Simulation summary

CaMgSe2 in R3m by TASK -> calculated band gap 3.66 eV
Mo1 S2 Se2 V1 in P3m1, at 2 GPa by rVV10 -> near-Fermi-level density of states (DOS, window half-width ≈ 0.2 eV) 0.290 states/eV per atom, spin polarization around the Fermi energy -54.02 %, highest spin magnetic moment among all atomic sites 0.749 μB
ZrGeO4 in Cmmm, at 4 GPa by hybrid DFT (HSE06) -> longest Ge–neighbour distance in the first coordination sphere 1.946 Å, volumetric strain -1.653 %
Sr2NbO4 in I4/mmm, +1% uniaxial strain along [110] by hybrid DFT (HSE06) -> lowest zone-centre optic mode frequency (negative when imaginary) 83.81 cm⁻¹
Ba1 Mg3 N4 Sn1 in Cm by hybrid DFT (HSE06) -> calculated band gap 2.36 eV
Ga5 Sc1 Zn1 in P4/mmm, lattice parameters set to YZnGa5 values by hybrid DFT (HSE06) -> near-Fermi-level density of states (DOS, window half-width ≈ 0.2 eV) 0.305 states/eV per atom
C1 Gd3 Sc1 in Pm-3m by hybrid DFT (HSE06) (remark: without LO-TO splitting) -> highest-frequency Γ mode without LO–TO splitting 193 cm⁻¹
Al1 In3 N1 Sb3 in Cm by hybrid DFT (HSE06) -> near-Fermi-level density of states (DOS, window half-width ≈ 0.2 eV) 0.271 states/eV per atom
Ga4AlN5 in I-4m2 by hybrid DFT (HSE06) -> calculated minimum vertical band gap 3.457 eV [experiment: Al0.2Ga0.8N (alloy, P63mc): optical gap = 3.88 eV (film, 298 K, n-type, on sapphire, transmission cut-off near 320 nm, optical transmission)]
SrPdIrGe2 in I-4m2 by DFT-PBEsol -> unit-cell parameter a 4.197 Å, lattice parameter c 10.74 Å, volumetric mass density 9.327 g cm⁻³, mean nearest-neighbour distance 2.639 Å
Al1 Cu1 Ru2 in P4/mmm by hybrid DFT (HSE06) -> near-Fermi-level density of states (DOS, window half-width ≈ 0.2 eV) 0.451 states/eV per atom
zinc sulphide (ZnS) in P3m1, +2.4% equibiaxial strain in (0001) by DFT (r2SCAN) -> average volume per atom 20.2 Å^3/atom [experiment: unstrained ZnS (P63mc): volume = 19.81 Å³/atom (diffraction)]
Ca1 La2 Mg3 in P4/mmm by DFT (r2SCAN) -> ρ_0λ along c 26.11 10⁻¹⁶ Ω m²
Al3 Ni5 in Cmmm, +1% equibiaxial strain in (010) by DFT-PBEsol (remark: without LO-TO splitting) -> highest-frequency Γ mode without LO–TO splitting 394 cm⁻¹
Ag1 H1 Se1 in Aem2, +3% equibiaxial strain in (100) by DFT (LDA) -> average volume per atom 18.3 Å^3/atom
Mg2Cd2STe3 in Cm, at 1 GPa by DFT-PBEsol -> average volume per atom 30.2 Å^3/atom
Au2 Ba1 Ga2 in I4/mmm, uniaxially strained by +2.25% along [001], zero transverse strain by HSE12 -> lowest zone-centre optic mode frequency (negative when imaginary) 53.50 cm⁻¹
Cs1 K1 Rb2 S2 in P-4m2, uniaxial strain ε = +3.6% along [100] by DFT (r2SCAN) (remark: without LO-TO splitting) -> highest-frequency Γ mode without LO–TO splitting 177 cm⁻¹
Mg2RuPtCu4 in I4/mmm by DFT-PBEsol -> near-Fermi-level density of states (DOS, window half-width ≈ 0.2 eV) 0.581 states/eV per atom, spin polarization around the Fermi energy -8.54 %, G_H 57.46 GPa, Young's modulus (Voigt–Reuss–Hill average) 152.6 GPa, second-order elastic constant C11 228.9 GPa, second-order elastic constant C12 75.12 GPa
Pt7Ni2 in P-31m by DFT-PBEsol -> second-order elastic constant C13 192.9 GPa, second-order elastic constant C33 407.6 GPa, second-order elastic constant C44 78.45 GPa, highest spin magnetic moment among all atomic sites 0.873 μB, VRH Poisson's ratio 0.348, longitudinal wave velocity of the polycrystalline aggregate 4.505 km s⁻¹
Si2 Sn1 in Imma, -1.5% equibiaxial strain in (001) by MACE-MPA-0 (machine-learned potential) -> E_strained − E_unstrained 2.807 meV per atom, ⟨σ_∥⟩ (tension positive) -1.222 GPa
Na2CdSnTe4 in I-4 by hybrid DFT (HSE06) -> ΔH_f -0.64 eV atom⁻¹
C54-titanium disilicide, uniaxially strained by +2.4% along [100], zero transverse strain by DFT-PBEsol -> lowest zone-centre optic mode frequency (negative when imaginary) 174.3 cm⁻¹
Mg1 Se3 Te1 Zn3 in Amm2, -1.5% equibiaxial strain in (001) by DD-r²SCANH -> calculated band gap 2.62 eV